First-principles data

Bi3 Cs1 K1 in Fmmm, no. 69 | HSE06 | density of states within about 0.2 eV of the Fermi energy: 0.161 states/eV per atom
Al1 Ga4 In1 P6 in Pmm2, no. 25 | HSE06 | calculated E_gap: 2.24 eV
high tridymite (SiO2), applied [1-100]–[0001] shear of +2.4% | PBEsol | electron effective mass m*: 0.58 m_e; vs observed: SiO2 (amorphous): electron mass 0.5 m_e (film, tunnelling effective mass, thermally grown thin oxide, Fowler-Nordheim tunnelling)
Pb1 Pt1 Ti1 in F-43m, no. 216 | AM05 | incompressibility: 138 GPa
rutile SnO2 | PBEsol | incompressibility: 190 GPa; vs observed: bulk modulus 205 GPa
cubic double perovskite Ba2YNbO6, biaxially strained by +2.4% in the (001) plane | LDA (remark: doubtful) | electron effective mass m*: 0.67 m_e
Hf2 S5 Se1 Zr1 in P3m1, no. 156 | HSE06+D3(BJ) | calculated smallest valence-to-conduction band gap at the same k-point: 1.911 eV | median ħω of optical transitions: 5.454 eV
Bi2 Cd2 Sr1 in P-3m1, no. 164 | PBEsol | E_f: -0.38 eV/atom
Fe1 La3 O6 in Cmc21, no. 36, ferromagnetic | LAK | magnetization M: 0.50 μB/atom
C7H5FO2 in P21, no. 4 | MS-PBEl (remark: doubtful) | harmonic average of the effective mass of holes over crystal directions: 4.712 m_e
CuPdSn2S6 in Cm | HSE06 | magnetization M: 0.10 μB/atom
C4H12Br6O4Ta2 in P-1, no. 2, biaxially strained by -3% in the (001) plane | DD-RSH-CAM | calculated E_gap: 4.97 eV
O8 Rh1 S1 Se1 in Cm, no. 8 | LDA | largest local magnetic moment (spin contribution): 0.519 μ_B
Co1 Ni5 in C2/m, no. 12, biaxially strained by -1% in the (001) plane | MEAM (force field) | atomic volume: 10.8 Å3/atom
D03 Fe3Ge, ferromagnetic | mBEEF (remark: doubtful) | atomic volume: 11.6 Å3/atom; vs observed: Fe3Ge (P63/mmc): volume 12.21 Å³/atom (diffraction)
ordered In0.8Ga0.2P in I-4, no. 82 | HISS | atomic volume: 24.1 Å3/atom
Co1 Fe2 Mn1 Ni1 in Fmm2, no. 42, under uniaxial strain of -1% in the [010] direction | PBEsol+DMFT | largest persistent d-electron local moment in the paramagnet: 1.705 μ_B | highest instantaneous on-site magnetic moment of the d electrons: 2.415 μ_B
Al6 Fe1 Zn2 in P-62m, no. 189, biaxially strained by +0.5% in the (0001) plane | PBEsol | calculated E_gap: 0.00 eV
Al1 Mn1 Nb1 Rh1 in F-43m, no. 216 | HSE06 | wavenumber of the lowest-lying optical phonon at the Brillouin zone centre (negative if imaginary): 221.3 cm⁻¹
C4H10F4GeS2 in P21/c, no. 14, under an applied pressure of 6 GPa | r²SCAN+D3(BJ) (remark: doubtful: two programs disagree under rVV10) | electron effective mass m*: 1.53 m_e
Pd7Al in I4/mmm | OFR2 (remark: doubtful: it includes the strain energy of another functional's geometry) | E_f: -0.32 eV/atom
ordered Nb0.5Ta0.5S1.75Te0.25 in Pm, no. 6, in the unit cell of Nb2Re2S7Te | r²SCAN+D3(BJ) | incompressibility: 64 GPa
ordered Hg0.75Mg0.25S0.5Se0.5 in Cmm2, no. 35 | r2SCAN | density: 6.539 g/cm³ | average nearest-neighbor distance: 2.536 angstrom | lattice parameter along the a axis: 8.464 angstrom | unit-cell parameter b: 8.492 angstrom | unit cell dimension c: 5.994 angstrom | average nearest-neighbor distance at the 4-coordinate Mg site: 2.517 angstrom
Ag2 Co1 Si1 Te4 in I-42m, no. 121, +2.4% biaxial strain parallel to (001), zero out-of-plane strain | HSE06 | magnetization M: 0.38 μB/atom
Cs1 O2 Sc1 in R-3m, no. 166 | MACE-MPA-0 (machine-learned potential) | E_f: -2.66 eV/atom
ordered RhSbSe0.25S0.75 in R3, no. 146 | LDA (remark: doubtful: it includes the strain energy of another functional's geometry) | E_f: -0.67 eV/atom
F9 Mn1 Ti2 in P-3m1, no. 164 | TM | density of states within about 0.4 eV of the Fermi energy: 0.395 states/eV per atom | spin polarization near EF: 77.40 % | largest local magnetic moment (spin contribution): 4.537 μ_B
ScZrTaO6 in P42nm, +1.5% shear strain between [001] and [110] | PBEsol (remark: doubtful) | electron effective mass m*: 1.39 m_e
CBrF3 in Cmc21, on the lattice of CClF3 | r²SCAN+D3(BJ) | calculated E_gap: 5.47 eV
Al6 Ce1 La1 Mn2 in Fm-3m, no. 225 | MACE-MPA-0 (machine-learned potential) | longitudinal wave velocity of the polycrystalline aggregate: 6.122 km s⁻¹ | aggregate shear-wave velocity VS: 3.615 km s⁻¹ | Debye characteristic temperature from elastic data: 445.6 K
half-Heusler TiPtGe | HSE06 (remark: doubtful: the result may have an error that comes from the set-up or the analysis) | electron effective mass m*: 0.82 m_e
K2Li2HfTe4 in C2/m | SCAN (remark: doubtful) | electron effective mass m*: 0.35 m_e